C10H18Br2N4S2Sn (P-1): calculated and measured properties

Volume
- calculated, PET-OMat-S+D3(BJ) (machine-learned potential): 11.47 Å³/atom
- calculated, r2SCAN+D3(BJ)-ATM: 11.31 Å³/atom
- calculated, PET-MAD-S 1.6+D3(BJ) (machine-learned potential): 11.33 Å³/atom
- calculated, MACE-MPA-0+D3(BJ) (machine-learned potential): 12.02 Å³/atom
- calculated, PET-OMAD-S+D3(BJ) (machine-learned potential): 10.61 Å³/atom
- calculated, r2SCAN+D3(BJ): 11.13 Å³/atom
- calculated, rVV10: 11.22 Å³/atom
- lab: 11.75 Å³/atom (293 K, diffraction)